Hole mobility at 300 K: calculated and measured

### zinc-blende GaSb (F-43m)
| source | value | notes |
|---|---|---|
| PBEsol on HSE06 bands + spin-orbit coupling | 932.5 cm²/(V s) | calculated |
| expt. | 1400 cm²/(V s) | cubic, 300 K |
| expt. | 1000 cm²/(V s) | zincblende, 300 K, intrinsic |
| expt. | 680 cm²/(V s) | 300 K, drift mobility, purest material |
| expt. | 0.085 m²/(V s), or 850 cm²/(V s) | zinc blende, 298 K |

### hexagonal GaS
| source | value | notes |
|---|---|---|
| AMSET without the carriers' screening of phonons (r2SCAN's bands fitted to HSE06's, with spin-orbit coupling) | 84 cm²/(V s) | calculated |
| PBEsol on HSE06 bands + spin-orbit coupling | 67.76 cm²/(V s) | calculated |
| expt. | 5 cm²/(V s) | single crystal, 298 K, Hall mobility, p-type, under illumination, photo-Hall effect |
| expt. | 80 cm²/(V s) | - |

### zinc-blende GaAs (F-43m)
| source | value | notes |
|---|---|---|
| PBEsol on HSE06 bands + spin-orbit coupling | 402.3 cm²/(V s) | calculated |
| expt. | 400 cm²/(V s) | bulk |
| expt. | 450 cm²/(V s) | 295 K, Hall mobility |
| expt. | 420 cm²/(V s) | ZnS type |
| expt. | 380 cm²/(V s) | 300 K, impurity concentration 1e14 cm-3 |

### chalcopyrite ZnSiAs2
| source | value | notes |
|---|---|---|
| PBEsol on HSE06 bands + spin-orbit coupling | 662.3 cm²/(V s) | calculated |
| expt. | 50 cm²/(V s) | chalcopyrite, 298 K |
| expt. | 170 cm²/(V s) | 295 K |

### YPtSb (F-43m)
| source | value | notes |
|---|---|---|
| PBEsol on HSE06 bands + spin-orbit coupling | 1850 cm²/(V s) | calculated |
| expt. | 164 cm²/(V s) | polycrystal, 92.4% dense, 1.8e+19 carriers per cm³, 300 K, Hall mobility, van der Pauw Hall effect |
| expt. | 300 cm²/(V s) | 350 K, Hall mobility, Hall effect |

### zinc-blende ZnS (F-43m)
| source | value | notes |
|---|---|---|
| PBEsol on HSE06 bands + spin-orbit coupling | 47.63 cm²/(V s) | calculated |
| expt. | 10 cm²/(V s) | β, zincblende |

### 4H-SiC
| source | value | notes |
|---|---|---|
| PBEsol on HSE06 bands + spin-orbit coupling | 126.8 cm²/(V s) | calculated |
| expt. | 120 cm²/(V s) | 4-layer polytype, 300 K, handbook's upper value for pure samples |

### antifluorite Mg2Ge (Fm-3m)
| source | value | notes |
|---|---|---|
| AMSET without the carriers' screening of phonons (r2SCAN's bands fitted to HSE06's, with spin-orbit coupling) | 148 cm²/(V s) | calculated |
| expt. | 110 cm²/(V s) | 298 K |

### zinc-blende CdTe (F-43m)
| source | value | notes |
|---|---|---|
| PBEsol on HSE06 bands + spin-orbit coupling | 101.4 cm²/(V s) | calculated |
| expt. | 100 cm²/(V s) | 300 K, undoped |
| expt. | 104 cm²/(V s) | zincblende |

### chalcopyrite ZnGeAs2
| source | value | notes |
|---|---|---|
| PBEsol on HSE06 bands + spin-orbit coupling | 781.8 cm²/(V s) | calculated |
| expt. | 23 cm²/(V s) | chalcopyrite |
| expt. | 55 cm²/(V s) | 295 K |

### chalcopyrite AgGaTe2
| source | value | notes |
|---|---|---|
| AMSET without the carriers' screening of phonons (r2SCAN's bands fitted to HSE06's, with spin-orbit coupling) | 201 cm²/(V s) | calculated |
| PBEsol on HSE06 bands + spin-orbit coupling | 313.7 cm²/(V s) | calculated |
| expt. | 87 cm²/(V s) | 1.1e+16 carriers per cm³, 295 K, Hall mobility |

### wurtzite InN (P63mc)
| source | value | notes |
|---|---|---|
| PBEsol on HSE06 bands + spin-orbit coupling | 51.69 cm²/(V s) | calculated |
| expt. | 30 cm²/(V s) | wurtzite, 300 K |